Calculated properties

Crystal; Space group; Case; Functional; Remark; Result; lab value
monoclinic Li4Ca2MgSi2N6; C2/m, #12; Pt substituting for Li (PtLi), 1 in 12; GGA-PBEsol; -; "calculated largest eigenvalue gap in the neighborhood of the Fermi level 2.346 eV; calculated E_LUMO − E_HOMO 0.301 eV"; -
Ga4AlP4Sb; Cm; (010) surface, 7.9 Å film; GGA-PBEsol; -; specific surface energy 0.76 J m⁻²; -
(110) tetragonal Pt2Cu3 surface; P42/m, #84; 8.2 Å film; r²SCAN; -; specific surface energy 2.03 J m⁻²; -
(100) monoclinic Fe2Pt4Ni3 surface; C2/m, #12; 7.8 Å film; r²SCAN; -; "mean distance to the closest neighbouring atom 2.499 angstrom; vertical distance between the film's topmost and bottommost nuclei 6.311 angstrom; smallest interatomic separation 2.419 angstrom"; -
(110) tetragonal CrRu2Zn surface; P4/mmm, #123; 6.1 Å film; HSE; -; mean density of states in a window of roughly ±0.2 eV centred on E_F 0.789 states/eV per atom; -
(100) monoclinic Ag2In3Sn2 surface; C2/m, #12; 8.3 Å film; HSEsol+SOC; -; work function Φ 4.10 eV; -
(11-20) hexagonal Cr2MoVN4 surface; P-6m2, #187; 5.5 Å film; r²SCAN; -; specific surface energy 2.70 J m⁻²; -
orthorhombic SrYCuS3; Cmcm, #63; Cd substituting for Y (CdY), 1 in 6; HSE; -; "calculated largest eigenvalue gap in the neighborhood of the Fermi level 2.376 eV; calculated E_LUMO − E_HOMO 0.000 eV"; -
monoclinic Sr2ZnO2I2; C2/m, #12; -; DD-r²SCANH; -; "calculated largest eigenvalue gap in the neighborhood of the Fermi level 5.401 eV; calculated E_LUMO − E_HOMO 5.401 eV"; -
triclinic H2VSeO5; P-1, #2; S substituting for O (S(O)) (next to 1 Se and 2 V), 1 in 20; r²SCAN+D3(BJ); -; "cell spin magnetic moment 4 μ_B; highest spin moment of any atom 0.782 μ_B"; -
triclinic Mg5HfAu6; P-1, #2; -; r²SCAN+rVV10; -; mean density of states in a window of roughly ±0.4 eV centred on E_F 0.349 states/eV per atom; -
CrMn2Si; P4/mmm; -; r²SCAN; -; ΔE_f -0.02 eV atom⁻¹; -
(100) CrB-type YGe surface; -; 10.6 Å film; optPBE-vdW; doubtful: it includes the strain energy of another functional's geometry; specific surface energy 1.59 J m⁻²; -
hP12-WB2; P63/mmc; Ir substituting for W, 1 in 16; HSE; -; substitution energy E_sub 1.64 eV; -
Y4AgAl3; -; (110) surface slab, about 10 Å thick; HISS; -; calculated energy band gap 0.00 eV; -
isoferroplatinum (FePt3); -; -; r²SCAN; -; "mean density of states in a window of roughly ±0.4 eV centred on E_F 0.795 states/eV per atom; spin polarisation near the Fermi level -32.07 %; highest spin moment of any atom 3.580 μ_B; orbital magnetic moment of the most magnetic element 0.068 μ_B"; ordered moment = 3.3 μB (for Fe, neutron diffraction)
rhombohedral ScSnO2; R-3m, #166; -; r²SCAN; -; "lattice parameter along the a axis 3.204 angstrom; lattice parameter c 20.07 angstrom"; -
(001) monoclinic Co2PtNi2 surface; C2/m, #12; 8.1 Å film; HSE; -; calculated energy band gap 0.00 eV; -
(010) orthorhombic NaLiTe surface; Pnma, #62; 11.4 Å film; GAM; -; specific surface energy 0.32 J m⁻²; -
Ta3Pd; Pm-3n; -; MACE-MPA-0 (machine-learned potential); -; volume 17.0 A^3/atom; -
B20 cobalt monosilicide; -; Ti substituting for Co (TiCo), 1 in 16; r²SCAN; -; substitution energy E_sub 1.58 eV; -
cubic Co3Ni; Pm-3m, #221; -; GGA-PBEsol; -; "mean density of states in a window of roughly ±0.2 eV centred on E_F 1.083 states/eV per atom; spin polarisation near the Fermi level -71.44 %; highest spin moment of any atom 1.691 μ_B"; -
(100) monoclinic Ta6Ru5Rh surface; C2/m, #12; 12.5 Å film; HSE; -; mean density of states in a window of roughly ±0.2 eV centred on E_F 0.623 states/eV per atom; -
LaCuS2; P3m1; (11-20) surface, 12.1 Å film; LDA; -; E_vac − E_VBM 4.18 eV; -
monoclinic TaSn2SSe5; Cm, #8; 2D form, 2 layers; HSE06+D3(BJ); -; mean density of states in a window of roughly ±0.2 eV centred on E_F 0.149 states/eV per atom; -
rhombohedral Sc2Se3 (scandium sesquiselenide); R-3c, #167; -; GGA-PBEsol; -; CBM effective mass 1.01 m_e; -
Mo₃Re₂S₇Te₃; Cm; neutral S-on-Re antisite defect (site 1 of 2), 30-atom cell, from the pure elements; PET-OMAD-S (machine-learned potential); doubtful: it includes the strain energy of another functional's geometry; formation energy E_f 2.29 eV; -
hexagonal Hf6PtTe2; P-62m, #189; -; PET-OMat-S (machine-learned potential); -; "G_VRH 27.23 GPa; VRH-averaged elastic modulus E 75.68 GPa; C11 167.3 GPa; C12 81.98 GPa; C13 112.1 GPa; C33 111.3 GPa"; -
monoclinic Pb2CdSnSe4; P2/m, #10; neutral Sn on the Cd site (SnCd), 32-atom cell, from the pure elements; GGA-PBEsol; -; formation energy E_f 0.00 eV; -
ScVCr2O6; R3; -; PBEsol+DMFT; -; "max. long-lived d moment (PM state) 2.890 μ_B; instantaneous d-shell moment (maximum over sites) 3.035 μ_B"; -
trigonal Hf3Co2NiSi3; P3m1, #156; -; r²SCAN; -; "lattice parameter along the a axis 3.936 angstrom; lattice parameter c 10.82 angstrom"; -
monoclinic Mg2Cd2Se3Te; C2, #5; -; r²SCAN; -; ΔE_f -1.03 eV atom⁻¹; -